Calculated properties

Within GGA-PBEsol, Cs₂NaCoF₆ (Fm3̄m) (-0.5% [111] uniaxial strain) is found to have a lattice constant a of 8.646 Å, a density of 4.745 g/cm³, a mean distance to the nearest neighbour of 2.211 Å, a shortest distance from Co to its first shell of neighbours of 1.946 Å, a longest distance from Co to its first shell of neighbours of 1.946 Å and a mean transverse strain of 0.135 %.
Within GGA-PBEsol, layered LiNiO₂ (R3̄m) ((0001) biaxial strain, ε = +3.6%) is found to have a lattice constant a of 2.961 Å, a lattice constant c of 13.64 Å, a density of 4.698 g/cm³, a mean distance to the nearest neighbour of 2.014 Å, a shortest distance from Ni to its first shell of neighbours of 1.972 Å and a longest distance from Ni to its first shell of neighbours of 1.972 Å. When unstrained LiNiO2 (R-3m) is measured, the density is 4.78 g/cm³. When unstrained LiNiO2 (layered H1, rhombohedral, R-3m) is measured, a = 2.875, c = 14.176 Å (powder, hexagonal setting, synchrotron XRD).